Computed values

At the GGA-PBE level, the gamma-MoC (11-20) surface (7.3 Å film) shows a γ_surf of 3.33 J/m².
According to GGA-PBEsol, the phenacite-type Ge3N4 (0001) surface (4.7 Å film) has a calculated lowest direct band-gap energy E_dir of 0.375 eV.
According to SCAN, orthorhombic Si2GeC [I2_12_12_1, orthorhombic] has an enthalpy of formation of 0.24 eV atom⁻¹.
At the rSCAN level, orthorhombic Zr4NbC3N2 [Imm2, orthorhombic] (remark: doubtful: it includes the strain energy of another functional's geometry) shows an enthalpy of formation of -1.37 eV atom⁻¹.
According to MACE-MPA-0+D3(BJ) (machine-learned potential), thortveitite-type In2Si2O7 has a mean atomic volume of 12.2 Å3/atom. In experiments on In2Si2O7 (C2/m), the volume is 11.89 Å³/atom (300 K, diffraction).
At the GGA-PBE level, neutral antisite Pt on the Y sublattice (Pt(Y)) in half-Heusler YPtBi (24-atom cell, from the pure elements) shows an E_f of 4.26 eV.
At the GGA-PBEsol level, rhombohedral PbSnS2 [R-3m, rhombohedral] shows a mean atomic volume of 24.7 Å3/atom.
At the GGA-PBEsol level, a (111) film of PtIn2 (about 15 Å thick, with Sn for the outermost In) shows a vacuum work function of 4.36 eV.
According to LDA, a nanosheet of tetragonal YOI [P4/nmm, tetragonal] (2 layers) has a valence band maximum below the vacuum level of 6.38 eV.
According to GGA-PBEsol, a neutral F interstitial defect (F(i)) in GaN (under +1% of biaxial strain in the (0001) plane, 36-atom cell, N-rich) has an E_f of 1.06 eV.
At the GGA-PBE level, hexagonal HfB2 shows a D(E) averaged from about 0.4 eV below to about 0.4 eV above EF of 0.095 states/eV per atom.
At the GGA-PBE level, the (101) surface of Ta2Si [I4/mcm] (7.9 Å film) shows a D(E) averaged from about 0.2 eV below to about 0.2 eV above EF of 0.835 states/eV per atom.
According to GGA-PBEsol, the tetragonal Ga2InPAs2 (100) surface [I-4m2, tetragonal] (4.0 Å film) has an electron affinity of 3.86 eV.
At the GGA-PBEsol level, a Mg atom occupying an Al lattice site (Mg(Al)) in rhombohedral YAlO3 [R32, rhombohedral] (1 in 8) shows a net spin magnetization integrated over the cell of 0.999 μB and a largest local magnetic moment (spin contribution) of 0.085 μB.
At the GGA-PBEsol level, the monoclinic Sb4Se3Te3 (010) surface [C2/m, monoclinic] (6.2 Å film) shows a γ_surf of 0.50 J/m².
According to PBE+D3(BJ), Ge3Si3N8 [R3] has a calculated largest energy gap near the Fermi level of 3.077 eV and a calculated energy gap between occupied and unoccupied states of 3.077 eV.
According to vdW-DF-cx, a F atom occupying an O lattice site (F(O)) (next to 1 Nb and 2 V) in orthorhombic VNbO4 [Imm2, orthorhombic] (6.25% F) (remark: doubtful: the average over energy may be far from the value at the Fermi level itself, and can even change the other way) has a D(E) averaged from about 0.4 eV below to about 0.4 eV above EF of 0.312 states/eV per atom and a spin polarisation near the Fermi level of 55.94 %.
At the BLYP level, the tetragonal Fe2CoPd (110) surface [P4/mmm, tetragonal] (7.8 Å film) shows a D(E) averaged from about 0.2 eV below to about 0.2 eV above EF of 0.885 states/eV per atom and a largest local magnetic moment (spin contribution) of 3.060 μB.
According to GGA-PBE, a Ti atom occupying a Mn lattice site (Ti(Mn)) (next to 8 Mn) in cubic Mn3Ga [Fm-3m, cubic] (1 in 24) (remark: not the ground state; doubtful) has an a-axis lattice constant of 5.777 Å, an average nearest-neighbor distance at the 8-coordinate dopant site of 2.548 Å and a ΔV_atom/V_atom of 1.346 %.
At the GGA-PBE level, the orthorhombic PtPd3Ni2Si3 (010) surface [Amm2, orthorhombic] (15.9 Å film) shows a vacuum work function of 4.55 eV.
According to SevenNet-l3i5 (machine-learned potential), alpha-cristobalite SiO2 [P4_12_12, tetragonal] has an enthalpy of formation of -2.80 eV atom⁻¹. In the lab, it shows a formation enthalpy of -909 kJ/mol, or -3.14 eV/atom (α-cristobalite, 298 K).
At the r²SCAN level, a neutral Cs vacancy (V(Cs)) (site 1 of 3) in trigonal Cs3SbAsI9 [P3m1, trigonal] (28-atom cell) (remark: doubtful: the moment doesn't fit the electron count, so bands are partly filled on this k-mesh) shows a net spin magnetization integrated over the cell of 0.887 μB and a largest local magnetic moment (spin contribution) of 0.090 μB.
At the r²SCAN level, InAlPSb [P3m1] shows an a-axis lattice constant of 4.262 Å and a lattice constant c of 6.994 Å.
At the GGA-PBE level, a Sn atom occupying a Nb lattice site (Sn(Nb)) (site 2 of 2) in monoclinic TaNbN [Cm, monoclinic] (11.1% Sn) shows a D(E) averaged from about 0.4 eV below to about 0.4 eV above EF of 0.384 states/eV per atom.
According to BLYP, rhombohedral KNaTa2O6 [R3, rhombohedral] has an enthalpy of formation of -2.85 eV atom⁻¹.
At the SCAN level, the (11-20) surface of Al3NPAs [P3m1] (7.3 Å film) (remark: doubtful: it includes the strain energy of another functional's geometry) shows a γ_surf of 0.43 J/m².
According to r²SCAN, monoclinic PdRuIrNiSi8 [P2/m, monoclinic] has a calculated band gap Eg of 0.00 eV.
According to PBE+D3(BJ), a sheet of PtS2 [P-3m1] (3 layers) has a calculated band gap Eg of 0.53 eV. In experiments on PtS2 (1T layered, P-3m1), the band gap is 1.03 eV (few layers, film, 3.8 nm, 77 K, STS).
According to GGA-PBE, NaLi7F8 [Fm-3m] (remark: doubtful: it includes the strain energy of another functional's geometry) has a ΔH_mix relative to LiF (Fm-3m) and NaF (Fm-3m) of 31.49 meV/atom.
According to GGA-PBEsol, B substituting for Si (site 3 of 5) in Si5C4Ge [Cm] (1 in 15) has a ΔE_sub of 0.07 eV.
According to rev-vdW-DF2, rhombohedral GeBi2Te4 [R-3m, rhombohedral] has a calculated band gap Eg of 0.51 eV. Experiment gives it a band gap of 0.2 eV.
At the r²SCAN level, the monoclinic BiS2 (001) surface [C2/m, monoclinic] (13.2 Å film) shows an average nearest-neighbor distance of 2.401 Å, a film thickness measured between the outermost atomic centers of 12.52 Å and a shortest interatomic distance of 2.067 Å.